Formula & Space group & Method & Length of lattice vector a [Å] & Unit-cell parameter c [Å] & experiment \\
\hline
rhombohedral tetracesium lead hexabromide & - & hybrid DFT (HSE06) & 13.98 & 17.48 & a = 13.722, c = 17.299 Å (293 K, diffraction) \\
ZrCoPt$_{2}$ & I4/mmm & DFT (r2SCAN) & 3.949 & 7.977 & - \\